Calculated properties

- NaLiBe₂Bi₂ (P-3m1): HSE calculated Eg (direct) 1.060 eV
- CuInGa4Se8 (P-42m): PET-OMAD-S (machine-learned potential) heat of formation -0.5 eV per atom
- Na₂PbSb₂ (Ibam): r²SCAN heat of formation -0.2 eV per atom
- ZrS₂ (zirconium disulfide) (P6₃mc), (0001) biaxial strain, ε = -1.5%: rSCAN calculated Eg (direct) 1.995 eV
- LaYPdCu (Amm2): optB88-vdW heat of formation -0.6 eV per atom
- AlInSi₂O₇ (C2): HSE06+BSE electron–hole binding energy of the lowest direct excitonic state 0.563 eV, excitation energy of the lowest-lying bright excitonic state 4.925 eV, refractive index n at 589 nm with electron-hole interaction 1.829
- PbHg₃ZnS₅ (R3m): MACE-MPA-0 (machine-learned potential) volume per atom 27 A^3/atom
- HgZnSe₂ (I-42d), at 4.5 gigapascals: r²SCAN min. optical phonon freq. at Γ (imag. as negative) 18.87 cm⁻¹
- Fe₄HfSi₃ (P4/mmm), (001) biaxial strain, ε = -3%: MACE-MPA-0 (machine-learned potential) elastic strain energy 24.76 meV/atom, average in-plane normal stress (+ tensile, − compressive) -10.92 GPa
- chalcopyrite copper gallium sulfide: HSE (remark: doubtful: two programs disagree under PBEsol) calculated E_gap 2.1 eV [measured: band gap = 2.43 eV (chalcopyrite, direct)]
- Cs₂LiAlCl₆ (Fm-3m): HSE calculated Eg (direct) 5.294 eV
- RbCuC₂ (P4/mmm): SG4 volume per atom 25 A^3/atom [measured: volume = 24.47 Å³/atom (diffraction)]
- double perovskite barium indium tantalate: r²SCAN crystallographic density Dx 7.728 g/cm3, nearest-neighbor distance averaged over all atoms 2.197 Å, lattice constant a 8.305 Å, mean bond length between the In site and its 6 nearest neighbours 2.163 Å [measured: a = 8.296 Å]
- Hg₂Zn₃S₄Se (R3m): GGA-PBEsol volume per atom 22 A^3/atom
- TaCr2N (Cmmm): GGA-PBEsol volume per atom 11 A^3/atom
- InGaAsP (I212121): r²SCAN volume per atom 24 A^3/atom
- La₂CN₂O₂ (P-3m1), lattice parameters set to Y₂CN₂O₂ values: HSE06+BSE (remark: doubtful) electron–hole binding energy of the lowest direct excitonic state 0.657 eV, refractive index n at 589 nm with electron-hole interaction 2.169
- LiGaSTe (Cc): r²SCAN heat of formation -1.0 eV per atom
- NbWMo4 (Cmmm): HISS calculated E_gap 0.0 eV
- Zr₃TaC₂N₂ (R-3m), (0001) biaxial strain, ε = +1.5%: PET-OMat-S (machine-learned potential) elastic strain energy 7.491 meV/atom, average in-plane normal stress (+ tensile, − compressive) 6.527 GPa
- wurtzite boron nitride, strained +2.25% in shear between [11-20] and [1-100]: HSE calculated Eg (direct) 9.816 eV, elastic strain energy 3.951 meV/atom, shear stress σs 9.645 GPa [measured: BN (hexagonal (layered), P63/mmc): smallest direct gap = 6.42 eV (film, 300 K, photocurrent excitation spectroscopy)]
- SnTi₃S₈ (C2/m): r²SCAN+D3(BJ) crystallographic density Dx 3.552 g/cm3, nearest-neighbor distance averaged over all atoms 2.442 Å, lattice constant a 23.78 Å, lattice constant b 3.474 Å, c lattice constant 6.059 Å, conventional unit cell angle β 104.3 degrees
- HfSc₃Co₂ (Fmm2): HSEsol calculated E_gap 0.0 eV
- CuZn₂Al₆ (P-62m): HSE DOS within ~0.2 eV of EF 0.241 states/eV per atom
- GaPbIO₆ (P312): TASK effective mass of electrons 0.63 m_e
- Ba₂LaTaO₆ (R-3), (0001) biaxial strain, ε = -2%: GGA-PBEsol calculated E_gap 3.7 eV
- Ag₂CdSnS₂Se₂ (C2): PET-OMat-S (machine-learned potential) volume per atom 27 A^3/atom
- orthorhombic silicon disulfide, uniaxially strained by -1% along [100]: HSE06+D3 calculated Eg (direct) 4.511 eV, elastic strain energy 0.083 meV/atom, tension-positive uniaxial stress -0.071 GPa
- HgZn₄S₅ (I-4m2): r²SCAN heat of formation -0.8 eV per atom
- MgSn₂ (P-62m), lattice parameters set to MgIn₂ values: HSE (remark: doubtful) DOS within ~0.2 eV of EF 0.511 states/eV per atom
- half-Heusler TaFeSb (F-43m), +1.6% biaxial strain in the (111) plane: r²SCAN+rVV10 volume per atom 17 A^3/atom
- LiAuH₂ (R-3m), +3% [0001] uniaxial strain, lateral dimensions fixed: r²SCAN elastic strain energy 2.466 meV/atom, tension-positive uniaxial stress 2.773 GPa